How well do first-principles methods describe LiNd2IrO6 (P21/c)?

### Volume
| source | value | notes |
|---|---|---|
| DFT (PBE) | 12.35 Å³/atom | calculated |
| r2SCAN meta-GGA | 12.04 Å³/atom | calculated |
| experiment | 12.01 Å³/atom | diffraction |